DFT results

monoclinic KS<sub>2</sub>Sb (C2/c), uniaxially strained by +1.5% along [010] | HSE06 | theoretical band gap: 2.30 eV; vs expt.: unstrained KS2Sb (C2/c): band gap 1.67 eV (polycrystal, 300 K, database entry flagged as not calculated)
rhombohedral KNbO<sub>3</sub> (R3m) | HSE12 | theoretical band gap: 4.33 eV
KTl3Br4 (Pm-3m) | HSE06 | theoretical band gap: 2.85 eV
rock-salt MgSe | WC | theoretical band gap: 1.79 eV; vs expt.: MgSe (zincblende, F-43m): band gap 4.0 eV